{"compound": "potassium manganese nitride (KMn₂N₂)", "space_group": "I4/mmm, no. 139", "method": "r2SCAN meta-GGA", "atomic volume [Å3/atom]": 15}
{"compound": "Sn3Se4", "space_group": "Cmmm", "system": "(100) surface", "method": "r2SCAN+rVV10", "specific surface energy [J/m²]": 0.3}
{"compound": "NbRhSn half-Heusler", "method": "HSE06 hybrid DFT", "calculated bandgap [eV]": 1.3}
{"compound": "lithium cadmium antimonide (LiCdSb)", "space_group": "P6₃mc, no. 186", "system": "(0001)-oriented surface", "method": "r2SCAN meta-GGA", "remark": "may be polar", "specific surface energy [J/m²]": 0.5}
{"compound": "Sc4V2O9", "space_group": "P-3c1", "method": "r2SCAN+U", "total magnetic moment per atom [Bohr magnetons per atom]": 0.0}
{"compound": "hafnium tungsten oxide (HfWO₄)", "space_group": "C2/m, no. 12", "method": "r2SCAN meta-GGA", "atomic volume [Å3/atom]": 11}
{"compound": "cubic perovskite lead zirconate", "method": "r2SCAN meta-GGA", "shear modulus [GPa]": 85, "E [GPa]": 219}
{"compound": "InAsTe₃", "space_group": "P2₁/m, no. 11", "method": "r2SCANh", "atomic volume [Å3/atom]": 31}
{"compound": "Sr₆Ni intermetallic", "space_group": "Cmcm, no. 63", "method": "DFT (PBEsol)", "shear modulus [GPa]": 9, "E [GPa]": 21}
{"compound": "wurtzite CdO", "space_group": "P63mc", "method": "HSE06 hybrid DFT", "atomic volume [Å3/atom]": 16, "measured": "CdO (Fm-3m): volume 12.95 Å³/atom (diffraction)"}
{"compound": "cerium palladium platinum germanide (CePdPtGe₂)", "space_group": "P4/nmm, no. 129", "method": "r2SCAN meta-GGA", "shear modulus [GPa]": 43, "E [GPa]": 117}
{"compound": "Li2TiWO6", "space_group": "R3", "system": "no spin", "method": "r2SCAN+U", "ρ [g/cm3]": 5.68}
{"compound": "zinc tantalum oxide (Zn₃Ta₂O₈)", "space_group": "C2/c, no. 15", "method": "HSE06 hybrid DFT", "calculated E_g^dir [eV]": 5.46, "measured": "band gap 4.5 eV (powder, UV-Vis diffuse reflectance)"}
{"compound": "magnesium nickel arsenide (Mg₆Ni₁₆As₇)", "space_group": "Fm3̄m, no. 225", "method": "PBEsol+DMFT at 600 K with a fixed double counting, paramagnetic", "energy gap from paramagnetic DMFT [eV]": 0.0, "mass enhancement m*/m from DFT+DMFT": 1.29, "DMFT electronic specific heat coefficient per formula unit [mJ/(mol K²)]": 30.2, "maximum instantaneous local moment along a single axis (DMFT) [Bohr magnetons]": 0.95, "max. long-lived local moment m_z (DMFT, PM phase) [Bohr magnetons]": 0.06}
{"compound": "barium rhodium silicide (BaRh₂Si₉)", "space_group": "C2/c, no. 15", "method": "r2SCAN meta-GGA", "ρ [g/cm3]": 4.76, "decomposition energy ΔE_d (compound minus competing phases) [meV/atom]": 12, "E_coh per atom [eV/atom]": 4.96}
{"compound": "Mn2ZnN", "space_group": "Cmcm", "method": "r2SCAN meta-GGA", "ρ [g/cm3]": 6.67, "decomposition energy ΔE_d (compound minus competing phases) [meV/atom]": 16, "E_coh per atom [eV/atom]": 3.57, "DOS at E_F [per eV per atom]": 0.22}
{"compound": "LiAlO2", "space_group": "I-42d", "method": "derived from AFQMC on cohesion (with the RPA's size correction)", "correlation part of the cohesive energy [eV/atom]": 1.63}
{"compound": "vanadium zinc carbide (V₂ZnC)", "space_group": "P6₃/mmc, no. 194", "method": "r2SCAN+DMFT at 600 K with a fixed double counting, paramagnetic", "energy gap from paramagnetic DMFT [eV]": 0.0, "mass enhancement m*/m from DFT+DMFT": 1.20, "DMFT electronic specific heat coefficient per formula unit [mJ/(mol K²)]": 4.5, "maximum instantaneous local moment along a single axis (DMFT) [Bohr magnetons]": 1.79, "max. long-lived local moment m_z (DMFT, PM phase) [Bohr magnetons]": 0.10}
{"compound": "MgPd₄Au₄ intermetallic", "space_group": "I4/mmm, no. 139", "system": "(301)-oriented surface", "method": "r2SCAN meta-GGA", "work function φ [eV]": 5.0}
{"compound": "Ho₂S₃ (holmium(III) sulfide)", "space_group": "Pnma, no. 62", "method": "HSE06, without spin-orbit coupling", "remark": "4f levels left out", "calculated bandgap of the PV cell absorber [eV]": 1.17, "measured": "Ho2S3 (monoclinic, P21/m): band gap 2.58 eV"}
{"compound": "Fe₃Ni₁₃ intermetallic", "space_group": "P6̄m2, no. 187", "method": "PBEsol+DMFT at 600 K with a fixed double counting", "magnetic-ion character at the poorer band edge in DMFT, set to 0 if gapless or if a wide band determines the gap [%]": 0.00, "average long-lived magnetic moment of the Fe atoms from DMFT [Bohr magnetons]": 2.54}
{"compound": "Ag₂CuAsS₄", "space_group": "I4̄2m, no. 121", "method": "r2SCAN meta-GGA", "ρ [g/cm3]": 4.78, "E_coh per atom [eV/atom]": 3.20}
{"compound": "gamma-sodium tetrafluoroberyllate", "space_group": "Pnma, no. 62", "method": "r2SCAN meta-GGA", "bulk elastic modulus [GPa]": 43}
{"compound": "CdAsP", "space_group": "Pna2₁, no. 33", "method": "HSE06 hybrid DFT", "calculated bandgap [eV]": 1.9}
{"compound": "Li₈Sb₂Te", "space_group": "I4/mmm, no. 139", "method": "r2SCAN meta-GGA", "bulk elastic modulus [GPa]": 31}
{"compound": "CaHPO4", "space_group": "P1", "system": "(100) surface", "method": "r2SCAN meta-GGA", "specific surface energy [J/m²]": 0.7}
{"compound": "strontium vanadium oxide (SrV₄O₉)", "space_group": "P4/n, no. 85", "method": "r2SCAN meta-GGA", "largest atomic magnetic moment [Bohr magnetons]": 0.68, "volume magnetization μ_0M [T]": 0.00, "E(lowest non-FM order) − E(FM) [meV per magnetic atom]": -5}
{"compound": "TeSe", "space_group": "P1", "method": "diffusion Monte Carlo on cohesion (with LDA's fixed nodes, against r2SCAN+rVV10)", "DMC correction to E_coh [eV/atom]": -0.13}
{"compound": "La2SnS5", "space_group": "Pbam", "method": "r2SCAN+rVV10", "bulk elastic modulus [GPa]": 82}
{"compound": "CoNi₃ intermetallic", "space_group": "R3̄m, no. 166", "method": "r2SCAN meta-GGA", "ρ [g/cm3]": 9.25, "decomposition energy ΔE_d (compound minus competing phases) [meV/atom]": 16, "E_coh per atom [eV/atom]": 4.67, "DOS at E_F [per eV per atom]": 1.03}
{"compound": "ZrCuIn intermetallic", "space_group": "F4̄3m, no. 216", "method": "HSE06 hybrid DFT", "calculated bandgap [eV]": 0.0}
{"compound": "Ca₃Si₄P₆", "space_group": "P2₁/m, no. 11", "method": "r2SCAN meta-GGA", "formation energy per atom [eV/atom]": -0.7}